formula, symmetry, system, experiment, theory, remark, result
CuBiS₂, No. 62, -, band gap 1.65 eV (approximate value), HSE03, -, calculated minimum direct band gap 1.217 eV
ordered Cd₀.₇₅Hg₀.₂₅Te, No. 8, -, "Cd0.75Hg0.25Te (alloy, F-43m): optical gap 1.15 eV (film, electrodeposited as x = 0.72, annealed at 300 C with Hg loss, optical absorption)", HSE06@PBE, -, calculated VBM–CBM gap 1.01 eV
HgZn₂O₃, No. 156, -, -, r2SCAN, -, ρ 7.785 g/cm^3; ⟨dNN⟩ 1.994 Å; a 3.293 Å; unit-cell edge length c 8.619 Å; avg. NN distance at the Hg site (4 neighbors) 2.253 Å
Zr₂NbN₃, No. 174, -, -, LAK, -, volume per atom 12.9 Å³ per atom
MnFePd2, Pmmm, -, -, PW91, not the ground state, DOS near EF (about ±0.2 eV) 0.796 states/eV per atom; Fermi-surface average of vF 3.655 10⁵ m/s; near-EF spin polarization -64.30 %; highest spin moment of any atom 3.994 μB
Sc₂InAl₂N₅, No. 71, -, -, r2SCAN, -, CBM effective mass 0.70 m₀
HfZr₂TiN₄, No. 12, -1% uniaxial strain along [001], -, rev-vdW-DF2, -, DOS near EF (about ±0.2 eV) 0.377 states/eV per atom
IrSi, No. 198, -, IrSi (Pnma): volume 13.99 Å³/atom (diffraction), LAK, -, volume per atom 13.5 Å³ per atom
PtSiCSn, No. 156, +1.5% biaxial strain in the (0001) plane, -, rev-vdW-DF2, -, DOS near EF (about ±0.2 eV) 0.349 states/eV per atom; energy relative to the unstrained structure 3.814 meV per atom; direction-averaged in-plane stress σip (positive for tension) 2.331 GPa
AgIn, No. 12, -, -, LDA, -, volume per atom 19.5 Å³ per atom
AuAgHg₂, No. 225, -, -, r2SCAN, -, DOS near EF (about ±0.2 eV) 0.309 states/eV per atom; Fermi-surface average of vF 11.71 10⁵ m/s
ordered Sn₀.₅Si₀.₅O₂, No. 216, at 1 GPa, -, MACE-MPA-0 (machine-learned potential), -, volume per atom 22.7 Å³ per atom